DFT results

With PBE, we obtain for a (11$\bar{2}$0)-oriented lanthanum yttriate surface [P3m1, trigonal] (film thickness 5.7 Å) an electron affinity of 1.36 eV.

Calculations on a neutral O vacancy (site 1 of 3) in Ta2O5 [Pbam] (28-atom cell, O-rich) with PBE yield a defect formation energy of 5.93 eV.

Calculations on Ta$_2$W$_2$SSe$_7$ [Pm, monoclinic] with rev-vdW-DF2 yield a density of states within about 0.4 eV of the Fermi level of 0.341 states/eV per atom.

Calculations on a two-dimensional crystal of Sb$_2$SeTe$_2$ [R3m, rhombohedral] (2 monolayers) with LDA (remark: doubtful) yield an ionization potential of 5.54 eV.

With r2SCAN+D3(BJ), we obtain for a (010)-oriented ordered Si$_{0.5}$Sn$_{0.5}$ surface [Amm2, orthorhombic] (15.0 Å thick hydrogen-passivated film) an ionization potential of 4.14 eV.

Calculations on CoPtNi [P3m1, trigonal] with MACE-MPA-0 (machine-learned potential) yield a shear modulus (Hill average) of 99.32 GPa, a Young's modulus (Hill average) of 258.4 GPa, an elastic constant C11 of 386.7 GPa, an elastic constant C12 of 163.4 GPa, an elastic constant C13 of 127.1 GPa and an elastic constant C33 of 346.2 GPa.

Calculations on a two-dimensional crystal of ordered In$_{0.5}$Ga$_{0.5}$S [R3m, rhombohedral] (2 monolayers) with PBE+D3(BJ) yield a mean electron mass of 0.21 electron masses.

Calculations on Sr2TiFeO6 [Fm-3m] with r2SCAN yield a density of states within about 0.4 eV of the Fermi level of 0.159 states/eV per atom, a spin polarisation near the Fermi level of 89.85 % and a largest spin moment on one atom of 3.257 μB.

With PET-OMat-S (machine-learned potential), we obtain for SrPtZnGa [R3m] an energy of formation of -0.63 eV per atom.

With PBEsol, we obtain for a neutral indium vacancy (VIn) (site 3 of 3) in In$_6$P$_3$As$_2$Sb [P$\bar{4}$m2, tetragonal] (pure-element reservoirs, 24-atom supercell) a defect formation energy of 3.65 eV.

Calculations on a neutral calcium vacancy (VCa) in CaMgO$_4$ [P2$_1$/c, monoclinic] (simulation box of 24 atoms) with PBEsol yield a net spin moment of the cell of 1.997 μB and a largest spin moment on one atom of 0.172 μB.

With MACE-MPA-0 (machine-learned potential), we obtain for EuAg$_2$Au$_3$ [P6/mmm, hexagonal] an elastic Debye temperature of 179.4 K.

Calculations on the (100) surface of MgCu2O3 [Pmmn] (6.0 Å film) with LDA yield a work function of 4.74 eV.

With PBE, we obtain for TaSnS2Se2 [Pm] a density of states within about 0.2 eV of the Fermi level of 0.409 states/eV per atom.

Calculations on a (11$\bar{2}$0)-oriented ordered In$_{0.2}$Ga$_{0.8}$As surface [R3m, rhombohedral] (film thickness 6.1 Å) with PBEsol yield a mean distance to the nearest neighbour of 2.461 Å, a distance between the film's outermost nuclei of 4.866 Å and a shortest distance between two atoms of 2.425 Å.

With PBEsol, we obtain for a (110)-oriented ordered In$_{0.5}$Al$_{0.5}$N surface [I$\bar{4}$2d, tetragonal] (film thickness 10.0 Å) an ionization potential of 5.37 eV.

With PBEsol, we obtain for HfTi3CN [Amm2] a density of states within about 0.4 eV of the Fermi level of 0.569 states/eV per atom.

Calculations on a two-dimensional crystal of MnBi$_2$S$_2$Te$_2$ [R3m, rhombohedral] (layer count 1) with rev-vdW-DF2 (remark: doubtful) yield an electron affinity of 4.51 eV.

With PBE, we obtain for a (100)-oriented PtNiGe surface [I$\bar{4}$m2, tetragonal] (film thickness 5.8 Å) a work function of 4.75 eV.

Calculations on Ge substituting for Al (site 1 of 3) in InAl3O6 [R3] (1 in 12) with PBEsol yield a lattice constant a of 5.007 Å, a lattice constant c of 13.40 Å and a change in volume per atom of 1.667 %.

Calculations on Si$_3$GeSn$_2$ [Imm2, orthorhombic] with r2SCAN+rVV10 yield a density of states within about 0.4 eV of the Fermi level of 0.095 states/eV per atom.

Calculations on As substituting for Pb in In4Sn3Pb [I-42m] (1 in 4) with PBEsol yield a density of states within about 0.4 eV of the Fermi level of 0.517 states/eV per atom.

Calculations on FeCo2 [I4/mmm] with PET-OMat-S (machine-learned potential) yield a volume of 11.2 Å³ per atom.

Calculations on a (11$\bar{2}$0)-oriented ordered HgS$_{0.5}$Se$_{0.5}$ surface [P3m1, trigonal] (film thickness 4.3 Å) with LDA (remark: doubtful: it includes the strain energy of another functional's geometry) yield a surface energy of 0.23 J/m².

Calculations on a neutral Si vacancy in diamond cubic Si [Fd-3m] (54-atom cell) with PBE0 yield a net spin moment of the cell of 2 μB and a largest spin moment on one atom of 0.159 μB.

Calculations on hexagonal manganese monoantimonide with PBE yield a volume of 20.3 Å³ per atom. Experiment gives it a volume of 21.57 Å³/atom (diffraction).

Calculations on a (11$\bar{2}$0)-oriented InGa$_2$AlSb$_4$ surface [P3m1, trigonal] (film thickness 11.0 Å) with LDA (remark: doubtful: it includes the strain energy of another functional's geometry) yield a surface energy of 0.52 J/m².

With PBE, we obtain for cadmium substituting for gold (CdAu) in LiAuSn [P6$_3$/mmc, hexagonal] (16.7% Cd-doped) a lattice constant a of 4.777 Å, a lattice constant c of 6.197 Å, a mean distance from the doped site to its 11 nearest neighbours of 3.109 Å and a change in volume per atom of 2.290 %.

Calculations on NiAs-type nickel monotelluride [P6$_3$/mmc, hexagonal] with PBEsol yield a lattice constant a of 3.963 Å, a lattice constant c of 5.175 Å, a density of 8.789 g/cm³, a mean distance to the nearest neighbour of 2.608 Å and a shortest distance between two atoms of 2.588 Å. When it is measured, a = 3.98, c = 5.38 Å (NiAs type, X-ray diffraction) and the density is 8.08 g/cm³ (NiAs type, powder, pycnometry).

With PET-OMat-S (machine-learned potential), we obtain for sulfur substituting for nitrogen (SN) (site 1 of 4) in alpha-trisilicon tetranitride (substitution level 1/16) a substitution energy of 4.00 eV.

With r2SCAN, we obtain for GeSc$_2$Se$_2$S$_2$ [Imm2, orthorhombic] (remark: doubtful: it includes the strain energy of another functional's geometry) an energy of mixing from GeSc2Se4 and GeSc2S4 in the I-4m2 structure of 10.56 meV/atom.

With PBE, we obtain for the (100) surface of InGa2As3 [Imm2] (8.2 Å film) an electron affinity of 3.94 eV.